Calculated properties

1. HF-assisted hydrolysis of the Si–H bond of the silicon cluster model SiH(SiH3)2-H in aqueous solution, 3 additional explicit H₂O, etchant at 1 mol L⁻¹, associative reaction path: ωB97M-V/SMD//B3LYP-D4 (remark: this method missed its lab check) Gibbs energy change ΔG for forming the prereaction complex from the separated reactants at 25 °C 31.5 kJ mol⁻¹, G_rel of the Si–O bond-forming, H-transfer transition state TS1 (25 °C, zero at separated reactants) 134.3 kJ mol⁻¹, Gibbs energy of the addition intermediate at 25 °C measured from the isolated reactants 128.7 kJ mol⁻¹, free energy of the product complex with respect to the isolated reactants at 25 °C -16.2 kJ mol⁻¹
2. amorphous In-Ga-Zn-O (In:Ga:Zn = 2:3:1), O atom (of a hydroxyl; neighbours Ga at 1.91 Å (which has 4 O), Ga at 1.98 Å (5 O), In at 2.50 Å (6 O); H at 0.983 Å; 0.98 Å from the defect) at interstitial H (charge +1; as a hydroxyl; nearest metals Ga at 2.4 Å, Ga at 2.5 Å, Ga at 2.8 Å, Ga at 2.8 Å and In at 3.2 Å): HSE06 ΔSCF on r2SCAN geometries (remark: a learned potential made the glass; without the cell's charged background, about 0.2 eV higher per unit of positive charge) XPS chemical shift ΔE_b of the O 1s level relative to its mean in the defect-free film 2.08 eV
3. baddeleyite (ZrO2), oxygen self-interstitial (O_i), charge +1, spin 1/2, about C1 symmetry, nucleus: O with 3 Zr at 2.06 to 2.15 Å and 1 O at 2.32 Å, 2.32 Å from the atom with the most spin: HSE06 (remark: this charge is never the stable one) atomic p spin population ρ_p (PAW sphere) 0.087 electrons
4. zinc-blende GaP in F-43m, gallium vacancy defect (VGa), charge -2, spin 1/2, about C3v symmetry, nucleus: P with 3 Ga at 2.35 to 2.36 Å, with the most spin: HSE06 (remark: the isotropic part lacks core polarization) ³¹P HFC A_xx (principal value of smallest magnitude) 274 MHz, intermediate-magnitude principal value of the ³¹P hyperfine tensor 274 MHz, strongest principal phosphorus-31 hyperfine coupling 914 MHz
5. hexagonal BN, boron vacancy defect next to interstitial hydrogen (Vac_B–H_i), experimental lattice parameters, charge state -1, S = 1/2, approximately C_2v symmetry: r2SCAN on HSE06 geometries total spin population on the B atoms 0.01 electrons, total spin population on the H atoms 0.02 electrons, total spin population on the N atoms 0.96 electrons
6. bare Mo(110), C atom (in C2H5; bonded to 2 H and C, and to 3 Mo of the surface) of the adsorbed product of the step ZnEt2 → ZnEt* + Et*, coverage 0.89 per nm²: PBEsol ΔSCF on r2SCAN+rVV10 geometries (remark: its lab check passed, but had no case like this; the product may have lower forms) C 1s core-level binding energy relative to E_F (calibrated against one experimental peak) 284.70 eV
7. a-Si3N4 with 4.3 NH2/nm² and 4.3 NH/nm², WCl5 adsorbed on a full inhibitor layer of acetic acid (bound by AcOH + NH2* → C2H3O2* + NH3; 4.3 per nm²), simulation cell cross-section 1.16 nm²: transition-state theory on HSE06-D3(BJ)//r2SCAN+rVV10 (remark: not checked against measurements; one patch of a glass that a learned potential made; the slab has a lower form; with estimated vibrations) molecular desorption activation energy from the local Arrhenius slope at 400 °C 0.96 eV, 250 °C rate constant for desorption as the intact molecule, as log10(k/s⁻¹) 8.2, 400 °C rate constant for desorption as the intact molecule, as log10(k/s⁻¹) 10.3, 550 °C rate constant for desorption as the intact molecule, as log10(k/s⁻¹) 11.6
8. B-Nb2O5, substitutional arsenic on the niobium site (AsNb): r2SCAN with HSE06 band edges zero-phonon line for hole capture in charge state -2 2.74 eV, reorganisation energy λ for hole capture by a centre of charge -2 0.80 eV, average vibrational quantum for hole capture by a center of charge -2 74 meV, lower bound on the Huang–Rhys factor S for hole capture in charge state -2 10.8, classical activation barrier to radiationless hole capture at a centre of charge -2 1.18 eV, photoluminescence linewidth at 300 K for recombination of a valence-band hole with the defect in charge state -2 0.61 eV
9. Li2AgSn2 in I41/amd: r2SCAN cell parameter a 4.574 Å, lattice parameter c 20.123 Å; vs expt.: a = 4.563, c = 20.182 Å (single crystal, single-crystal X-ray diffraction)
10. pair of neutral H and Te atoms in vacuum, b = 0 trajectory on the lowest electronic state found, as a function of relative translational energy: scalar-relativistic PBE0 (remark: not checked against measurements) minimum approach distance at an energy of 1 eV 1.195 Å, minimum approach distance at an energy of 3 eV 1.125 Å, minimum approach distance at an energy of 10 eV 0.978 Å, minimum approach distance at an energy of 30 eV 0.781 Å, minimum approach distance at an energy of 100 eV 0.539 Å, minimum approach distance at an energy of 300 eV 0.3594 Å
11. AlB2-type TiB2, r2SCAN-optimized geometry: r2SCAN + Boltzmann transport with a constant mean free path (remark: this method missed its lab check) ordinary Hall effect (OHE) coefficient in a weak a-axis magnetic field at 295 K (negative for electrons) -22.3 ×10⁻¹⁰ m³/C, low-field ordinary Hall coeff. (295 K, B ∥ c, n-type negative) -14.6 ×10⁻¹⁰ m³/C, ordinary Hall effect (OHE) coefficient averaged over orientations at 295 K (weak field, negative for electrons) -19.7 ×10⁻¹⁰ m³/C
12. dissociation of RhO3 into RhO2 and O in the gas phase: CCSD(T)//ωB97X-D3(BJ) (remark: not checked against measurements) D_0 2.76 eV
13. tetragonal P42/nmc ZrO2 with Al substituting 6.25% of the cation sites and charge-compensating vacancies on 1.56% of the O sites, film constrained in plane to the (001) net of the polar phase, biaxially strained by -3%, own lowest-energy orientation, alloy modeled by one Zr30Al2O63 SQS: LDA (remark: the same calculation in r2SCAN+rVV10 missed its lab check) film energy relative to the polar orthorhombic phase (Pca2_1) film -49.7 meV per formula unit
14. OSG (SiCOH) with two methyl groups per three Si atoms (modeled as Si27C18O45H54), one CO2 molecule, saddle point at a single cell's diffusion bottleneck, whose center is 1.94 Å from the closest atom of the guest-free glass, closest contact d(O–H) = 2.41 Å: r2SCAN+rVV10 (remark: the glass is a bond-switching model; what the saddle joins is unconfirmed; the top is approximate, as no saddle converged) harmonic vibrational frequency of the guest's highest mode with the glass atoms frozen 2400 1/cm, 2nd highest harmonic frequency of the guest (host atoms fixed) 1350 1/cm, 3rd highest guest harmonic frequency in the frozen-host approximation 640 1/cm, 4th highest harmonic frequency from the guest-only partial Hessian 630 1/cm, 5th highest harmonic frequency from the guest-only partial Hessian 120 1/cm, 6th highest harmonic frequency from the guest-only partial Hessian 80 1/cm
15. MgO(100) (clean surface), C atom (bonded to 2 O, and to O of the surface) of intact adsorbed CO2, θ = 0.71 nm⁻²: r2SCAN on r2SCAN+rVV10 geometries Bader atomic charge q(C) in the electronic ground state 2.17 e
16. gas-phase reaction Co(MeCp)(C2H4)2 + NH3 → Co(NH2)(C2H4)2 + MeCpH: ωB97M(2)//PBE0-D3(BJ) (remark: not checked against measurements; far from the other functionals; the products need a change of spin; the barrier from the reactants' complex may be much higher) one-step enthalpic barrier at 298 K, measured from the isolated reactants 370.2 kJ mol⁻¹